Computed values

According to CHGNet 0.3.0 (machine-learned potential), ordered Ge₀.₅Si₀.₅O₂ (C2, No. 5) (uniaxial [001] strain of +1.5%) has a cell volume per atom of 16.9 A^3/atom.

According to DFT (r2SCAN), In₂Cu (Fm-3m, No. 225) has a cell volume per atom of 20.7 A^3/atom.

Experimentally, unstrained Pd (Fm-3m) has a volume of 14.75 Å³/atom (diffraction). At the RPBE level, Pd (Fm-3m) (+1% uniaxial strain along [111]) shows a cell volume per atom of 15.8 A^3/atom.

At the DFT (PBEsol) level, Sc₅C₃N (P6₃mc, No. 186) (at a pressure of 1.5 GPa) shows a cell volume per atom of 15.0 A^3/atom.

Measurements on Si3N4 (P63/m) find a volume of 10.39 Å³/atom (150 K, diffraction). According to PET-MAD-S 1.6+D3(BJ) (machine-learned potential), willemite-II Si₃N₄ (I-43d, No. 220) has a cell volume per atom of 9.5 A^3/atom.

Experimentally, PbS (Fm-3m) at ambient pressure has a volume of 26.15 Å³/atom (diffraction). At the DFT (PBEsol) level, galena (PbS) (at a pressure of 3 GPa) shows a cell volume per atom of 24.4 A^3/atom.

At the GFN1-xTB (tight binding) level, SiGe7 (P-43m) (+0.8% biaxial strain in the (111) plane) shows a cell volume per atom of 24.3 A^3/atom.

According to MACE-MPA-0 (machine-learned potential), TiRuO4 (P21/c) has a cell volume per atom of 10.0 A^3/atom.

According to BLYP, CsPt₂S₃ (R-3m, No. 166) has a cell volume per atom of 28.1 A^3/atom.

At the PET-OMat-S (machine-learned potential) level, BaSrW2O6 (Fm-3m) shows a cell volume per atom of 14.2 A^3/atom.

At the PBE+D3(BJ) level, monoclinic InSe shows a cell volume per atom of 25.9 A^3/atom.

Experimentally, unstrained ZrSi2 (Cmcm) has a volume of 16.71 Å³/atom (diffraction). According to DFT (PBEsol), ZrSi2 (Fddd) (+1.5% biaxial strain in the (001) plane) has a cell volume per atom of 16.6 A^3/atom.

At the DFT (PBEsol) level, AuGa3 (Amm2) (+3% biaxial strain in the (001) plane) shows a cell volume per atom of 18.1 A^3/atom.

At the DFT (PBEsol) level, Fe₃Mn₆GeSi₂ (P-3m1, No. 164) (-1.5% (0001) biaxial strain) shows a cell volume per atom of 10.5 A^3/atom.

According to r2SCAN+D3(BJ), Mo₄S₃Se₄Te (Cm, No. 8) has a cell volume per atom of 20.1 A^3/atom.

According to revPBE, MgSiN2 (R-3m) has a cell volume per atom of 8.7 A^3/atom.

At the PET-OMat-S (machine-learned potential) level, Ag₆NBr₃ (Fm-3m, No. 225) shows a cell volume per atom of 23.2 A^3/atom.

At the vdW-DF-C09 level, SnMgO₂ (P4mm, No. 99) shows a cell volume per atom of 16.8 A^3/atom.

According to PBE+D3(BJ), Li₂FCl (P4/mmm, No. 123) has a cell volume per atom of 12.7 A^3/atom.

According to DFT (PBE), NiMn₂SnO₆ (R3, No. 146) (-1.5% (0001) biaxial strain) has a cell volume per atom of 10.7 A^3/atom.

According to PBEsol+D3, ordered Na₀.₅Li₀.₅S (P3m1, No. 156) (+1.5% (0001) biaxial strain) has a cell volume per atom of 18.9 A^3/atom.

According to PET-MAD-S 1.6 (machine-learned potential), ZnAl₂P₂I₂ (C2, No. 5) (C2 configuration, 50% heteroatomic pairs) has a cell volume per atom of 27.3 A^3/atom.

As measured, BaNi2V2O8 (R-3) has a volume of 12.58 Å³/atom (diffraction). At the CHGNet 0.3.0 (machine-learned potential) level, BaNi₂V₂O₈ (R-3, No. 148) shows a cell volume per atom of 13.4 A^3/atom.

According to PET-MAD-S 1.6 (machine-learned potential), ordered Ge₀.₅Si₂.₅N₄ (Pm, No. 6) has a cell volume per atom of 10.7 A^3/atom.

According to MACE-MPA-0 (machine-learned potential), CuGa₂SiN₄ (P-6m2, No. 187) (+0.75% (0001) biaxial strain) has a cell volume per atom of 10.6 A^3/atom.

At the DFT (PBE) level, SnZnO₂ (P-4m2, No. 115) shows a cell volume per atom of 15.7 A^3/atom.

According to DFT (PBE), LiBaP (P-62m, No. 189) has a cell volume per atom of 26.5 A^3/atom.

Experiment gives unstrained PdSe2 (Pbca) a volume of 21.20 Å³/atom (diffraction). At the PET-MAD-S 1.6 (machine-learned potential) level, PdSe2 (Pa-3) (-2% uniaxial strain along [111]) shows a cell volume per atom of 20.4 A^3/atom.

According to DFT (PBEsol), YNiGa₃ (Cmmm, No. 65) has a cell volume per atom of 17.6 A^3/atom.

According to PET-MAD-S 1.6 (machine-learned potential), AgAl₅ (Pmmn, No. 59) (at a pressure of 1.5 GPa) has a cell volume per atom of 16.0 A^3/atom.

When ScRu (Pm-3m) at ambient pressure is measured, the volume is 16.43 Å³/atom (diffraction). At the SevenNet-0 (machine-learned potential) level, B2 ScRu (Pm-3m, No. 221) (at a pressure of 4 GPa) shows a cell volume per atom of 16.1 A^3/atom.

According to DFT (PBE), RhPt₂Pd₂Au₃ (P2/m, No. 10) (-2% (001) biaxial strain) has a cell volume per atom of 15.8 A^3/atom.